We ran PET-MAD-S 1.6 (machine-learned potential) on Ti2InN MAX phase (under biaxial strain of -0.8% in the (10-10) plane) and found that its energy relative to the unstrained cell is 1.676 meV/atom and its mean in-plane stress, positive in tension is -2.274 GPa. We ran r²SCAN on Ba2Ag4Sn3Pb [P-4m2, #115] and found that its volume is 27.4 Å³ per atom. We ran rVV10 on C7H6ClNO4S [P-1, #2] (under uniaxial strain of -0.5% in the [001] direction) (remark: doubtful: the cell may not be fully relaxed) and found that its energy relative to the unstrained cell is 0.059 meV/atom and its uniaxial stress, positive in tension is -0.120 GPa. When hexagonal-diamond germanium (applied [0001]–[1-100] shear of +1.5%) is calculated with r²SCAN, the mean distance to the nearest neighbour is 2.448 Å, the shortest distance from Ge to its first shell of neighbours is 2.447 Å and the longest distance from Ge to its first shell of neighbours is 2.468 Å. We ran PET-OMat-S (machine-learned potential) on Co4AgRu5 [P4/mmm, #123] (in the Co4AgAl5 lattice) and found that its elastic constant C11 is 237.5 GPa, its elastic constant C12 is 214.1 GPa, its elastic constant C13 is 259.1 GPa, its elastic constant C33 is 213.0 GPa and its elastic constant C44 is 167.8 GPa. We ran PBEsol+SOC on VIr4Ni3 [I4/mmm, #139] and found that its density of states within about 0.2 eV of the Fermi level is 1.151 states/eV per atom. When SrAu2 [P6/mmm] is calculated with PET-OMat-S (machine-learned potential), the elastic constant C44 is 15.86 GPa, the Poisson's ratio (Hill average) is 0.359, the longitudinal speed of sound in a polycrystal is 2.534 km/s, the transverse speed of sound in a polycrystal is 1.190 km/s and the elastic Debye temperature is 133.8 K. When MnTiZr6 [P-6m2, #187] is calculated with r²SCAN, the energy of formation is 0.03 eV per atom. In experiments on AgCNS (C2/c), the band gap is 3.4 eV (powder, nanostructure, diffuse reflectance). We ran DD-RSH-CAM on orthorhombic AgCNS and found that its theoretical band gap is 4.76 eV. We ran GGA-PBEsol on BaSrZrTiO6 [F-43m] (remark: doubtful) and found that its hole mass (harmonic mean over directions) is 1.189 m_e. We ran r²SCAN on Cs2KMoF6 [Fm-3m, #225] and found that its net moment is 0.30 μB per atom. We ran r2SCAN+SOC on Sc4Ag2LiAl [R-3m] and found that its theoretical band gap is 0.00 eV. When C6H5N3OS [P2_1, #4] (external pressure of 4 GPa) is calculated with ωB97X, the theoretical smallest direct gap is 8.193 eV. When MgCoNi3O8 [R-3m, #166] is calculated with r²SCAN, the volume is 10.0 Å³ per atom. When CH6BF4N3 [R3m] is calculated with GLLB-SC (remark: doubtful), the hole mass (harmonic mean over directions) is 5.403 m_e. Experiment gives unstrained As2Te3 (C2/m) a volume of 28.47 Å³/atom (diffraction). When α-As2Te3 [C2/m] (+2% uniaxial strain along [001]) is calculated with rev-vdW-DF2, the volume is 29.0 Å³ per atom. We ran GGA-PBEsol on KRbU2O6 [Fm-3m] (+3% uniaxial strain along [111]) and found that its lattice constant a is 8.624 Å, its density is 7.223 g/cm³, its mean distance to the nearest neighbour is 2.326 Å, its shortest distance from Rb to its first shell of neighbours is 3.008 Å, its longest distance from Rb to its first shell of neighbours is 3.089 Å and its mean transverse strain is -1.005 %. When HfPtS4 [P1, #1] (external pressure of 6 GPa) is calculated with r2SCAN+D3(BJ), the longest distance from Hf to its first shell of neighbours is 2.562 Å and the change in volume is -11.23 %. When Hf3RhFe2Al3 [P-62m, #189] is calculated with HSE, the volume is 15.8 Å³ per atom. We ran HSE on SrCaPt6In4 [P6/mmm, #191] and found that its lowest optical phonon at the zone centre (negative if imaginary) is -74.92 cm⁻¹. When Mg3CuN [Pm-3m, #221] is calculated with DFT-LDA, the density of states within about 0.2 eV of the Fermi level is 0.282 states/eV per atom, the shear modulus (Hill average) is 55.10 GPa, the Young's modulus (Hill average) is 136.7 GPa, the elastic constant C11 is 162.5 GPa, the elastic constant C12 is 50.73 GPa and the elastic constant C44 is 54.59 GPa. When iron antimonate (FeSbO4) [I4_1md, #109] (under biaxial strain of -2.4% in the (001) plane) is calculated with r²SCAN, the energy relative to the unstrained cell is 14.14 meV/atom and the mean in-plane stress, positive in tension is -8.820 GPa. When TiAg6Al5 [Cmmm, #65] is calculated with PET-OMat-S (machine-learned potential), the shear modulus (Hill average) is 24.63 GPa, the Young's modulus (Hill average) is 67.83 GPa, the Poisson's ratio (Hill average) is 0.377, the longitudinal speed of sound in a polycrystal is 4.283 km/s, the transverse speed of sound in a polycrystal is 1.903 km/s and the elastic Debye temperature is 249.2 K. We ran MACE-MPA-0 (machine-learned potential) on Cu2GaVS4 [I-4, #82] and found that its shear modulus (Hill average) is 20.69 GPa, its Young's modulus (Hill average) is 56.49 GPa, its elastic constant C11 is 84.32 GPa, its elastic constant C12 is 62.39 GPa, its elastic constant C13 is 61.64 GPa and its elastic constant C33 is 89.05 GPa. We ran HSE on Ge2SeTe [R3m, #160] (R3m ordering, 40% unlike pairs) and found that its theoretical band gap is 0.46 eV. We ran r²SCAN on Cu2ZnSi2 [C2/m, #12] (under biaxial strain of +1% in the (001) plane) (remark: doubtful) and found that its energy relative to the unstrained cell is 1.493 meV/atom. We ran LAK on Hg7In [Fm-3m, #225] and found that its theoretical band gap is 0.00 eV. When Ag2ZnSiSSe3 [P1, #1] is calculated with HSE, the theoretical band gap is 2.18 eV. We ran r²SCAN on SrHOBr [C2/m, #12] and found that its theoretical smallest direct gap is 5.031 eV. When NaPbMnH6 [F-43m] is calculated with AM05, the density of states within about 0.2 eV of the Fermi level is 0.373 states/eV per atom, the spin polarisation near the Fermi level is -100 % and the largest spin moment on one atom is 1.572 μB. We ran HSE06@PBE on a sheet of SnS2 and found that its electron affinity is 4.94 eV. When La2CrCu3P4 [P-4m2] is calculated with TPSS (remark: doubtful: the run may have ended in a false, metastable or unconverged electronic or spin state), the density of states within about 0.2 eV of the Fermi level is 0.675 states/eV per atom and the largest spin moment on one atom is 0.061 μB.